Q: What does PBE+D3 give for TeSe5 [P1, No. 1] (remark: doubtful: it includes the strain energy of another functional's geometry)?
A: The ΔE_f is 0.01 eV/atom.

Task: estimate the rev-vdW-DF2 result for a two-dimensional structure of WSSe [Imm2, No. 44] (1 layer).
Answer: conduction band minimum below the vacuum level 3.83 eV

Task: estimate the LDA result for CdMg4ZnSe6 [P3m1].
Answer: hole effective mass (harmonic mean over directions) 0.441 mₑ, G_H 16.45 GPa, E_Hill 44.81 GPa, C11 77.40 GPa, C12 45.03 GPa and C13 39.10 GPa

Q: What does PBEsol give for the (100) face of BaCdPF [P4/nmm, No. 129] (4.3 Å film)?
A: The conduction band minimum below the vacuum level is 2.82 eV.

Q: What does PBEsol give for Sn5SiGe6 [P3m1]?
A: The unit cell dimension a is 4.223 Å and the lattice constant c is 21.18 Å.

Task: estimate the PBEsol result for the (111) face of NiCu2 [Fm-3m, No. 225] (9.3 Å film).
Answer: E_vac − E_F 5.21 eV

Q: What does HSE06 give for an Ag dopant on a Mg site (Ag(Mg)) (site 2 of 2) in Mg4GeSnO8 [P3m1, No. 156] (1 in 8)?
A: The calculated width of the largest electronic gap close to E_F is 1.661 eV, the calculated E_LUMO − E_HOMO is 0.000 eV, the total magnetization of the cell is 1 μB and the maximum spin magnetic moment on a single atom is 0.453 μB.

Task: estimate the PBEsol result for the (001) face of α-tellurium dioxide (9.3 Å film).
Answer: valence band maximum below the vacuum level 5.30 eV

Task: estimate the PBEsol result for the (10-10) surface of NaSrP [P-62m] (6.7 Å film) (remark: doubtful: it includes the strain energy of another functional's geometry).
Answer: surface energy γ 0.76 J m-2

Q: What does LDA give for the (0001) face of A-type yttrium oxide (17.7 Å film)?
A: The valence band maximum below the vacuum level is 6.71 eV.

Task: estimate the PBEsol result for a F dopant on an O site (F(O)) (next to 2 Ru and 1 W) in WRuO4 [Cmmm, No. 65] (under -2% of biaxial strain in the (010) plane ({110} on the underlying tetragonal axes), 1 in 16).
Answer: DOS near E_F (about ±0.4 eV) 0.447 states/eV per atom

Q: What does PBE give for Ga3PAs2 [Imm2, No. 44]?
A: The mean atomic volume is 22.7 Å³ per atom.

Q: What does MACE-MPA-0 (machine-learned potential) give for a neutral interstitial N atom (N(i)) in L11 PtCu [R-3m, No. 166] (32-atom cell, Cu-rich)?
A: The formation energy E_f is 2.48 eV.

Measurements on Zn3P2 (P42/nmc) find a band gap of 1.5 eV.
Task: estimate the r2SCAN result for α-zinc phosphide [P4_2/nmc, No. 137].
Answer: calculated width of the largest electronic gap close to E_F 0.684 eV and calculated E_LUMO − E_HOMO 0.684 eV

Task: estimate the PBE result for Li2CoTiO4 [C2/m, No. 12].
Answer: ΔE_f -2.10 eV/atom

Task: estimate the PET-OMat-S (machine-learned potential) result for CuPt3Al12 [Im-3m, No. 229].
Answer: G_H 24.87 GPa, E_Hill 70.06 GPa, maximum phonon frequency at Γ (simulation cell) 355.8 cm^-1, enthalpy of mixing ΔH_mix from the Pm-3m end members CuAl3 and PtAl3 4.619 meV per atom, isotropic Poisson ratio (VRH) 0.408 and longitudinal wave speed c_L in a polycrystal 4.897 km/s

Q: What does PBEsol give for a Hg dopant on an In site (Hg(In)) in Ag9In2Sn [P-3m1, No. 164] (25% Hg)?
A: The unit cell dimension a is 5.890 Å, the lattice constant c is 7.136 Å, the ⟨d⟩ from the doped site to its 12 NNs is 2.934 Å and the volumetric strain based on volume per atom is -0.111 %.

As measured, CdSO4 (Pmn21) has a volume of 12.12 Å³/atom (diffraction).
Task: estimate the LDA result for α-CdSO4 [Pmn21].
Answer: mean atomic volume 11.8 Å³ per atom

Experimentally, C (graphene, P63/mmc) has a work function of 4.34 eV (monolayer, film).
Task: estimate the HSE06 result for a two-dimensional structure of graphite (carbon) [P6_3/mmc, No. 194] (2 layers) (remark: doubtful).
Answer: E_vac − E_F 4.34 eV

Q: What does MACE-MPA-0 (machine-learned potential) give for a neutral Fe-on-Ni antisite (Fe(Ni)) (next to 4 Ni and 8 Pt) in FePt4Ni3 [P-4m2, No. 115] (32-atom cell, from the pure elements)?
A: The formation energy E_f is -0.41 eV.

Task: estimate the PBE result for the (11-20) face of AlBN2 [P3m1, No. 156] (10.0 Å film).
Answer: conduction band minimum below the vacuum level 2.40 eV

Q: What does PET-OMat-S (machine-learned potential) give for Ti2CrN3 [Immm, No. 71]?
A: The bulk modulus B is 241 GPa.

Q: What does LDA give for the (11-20) face of SrInAl2Sb [P3m1, No. 156] (9.0 Å film) (remark: doubtful: it includes the strain energy of another functional's geometry)?
A: The surface energy γ is 0.63 J m-2.

Q: What does PBE give for the (11-20) face of BiRuO3 [R3c, No. 161] (11.6 Å film)?
A: The calculated electronic band gap is 0.00 eV.